Calculated properties

Calculations on BeHg4Se5 (I-4) (biaxial ε∥ = -1.6%, (100) plane) with SOGGA yield a mean atomic volume of 25.3 Å³ per atom.
Calculations on Mg4MnSe4Te (I-4) with DFT (PBEsol) yield a mean atomic volume of 27.0 Å³ per atom.
Calculations on hexagonal close-packed palladium with DFT (r2SCAN) yield a mean atomic volume of 15.0 Å³ per atom. Measurements on Pd (Fm-3m) find a volume of 14.75 Å³/atom (diffraction).
With DFT (r2SCAN), we obtain for Rh4AuMg3 (I41/amd) (at 5 GPa) a mean atomic volume of 14.5 Å³ per atom.
Calculations on Ta7Ru (I4/mmm) with DFT (PBEsol) yield a mean atomic volume of 17.0 Å³ per atom.
With DFT (PBEsol), we obtain for Cu6TaVTe8 (P-4m2) a mean atomic volume of 24.8 Å³ per atom.
Calculations on neon (Fm-3m) with HSE06+D3 (remark: doubtful: two programs disagree under rVV10) yield a mean atomic volume of 18.0 Å³ per atom.
With r2SCAN-L, we obtain for RbKCu2H4 (F-43m) a mean atomic volume of 14.1 Å³ per atom.
With MACE-MPA-0 (machine-learned potential), we obtain for lanthanum niobate (I4_1/amd) a mean atomic volume of 16.9 Å³ per atom. In experiments on LaNbO4 (C2/c), the volume is 13.95 Å³/atom (diffraction).
With PET-OMat-S (machine-learned potential), we obtain for CaCePd2As2 (Pmma) (ε_[001] = -0.8%, uniaxial) a mean atomic volume of 21.3 Å³ per atom.
With DFT (PBEsol), we obtain for Cr4NiGaC2 (P-6m2) (ε_[11-20] = +1.5%, uniaxial) a mean atomic volume of 10.5 Å³ per atom.
With BEEF-vdW, we obtain for Cu2MgCl4 (Ama2) (remark: doubtful: this method may have relaxed the cell to another structure than the given one) a mean atomic volume of 24.6 Å³ per atom.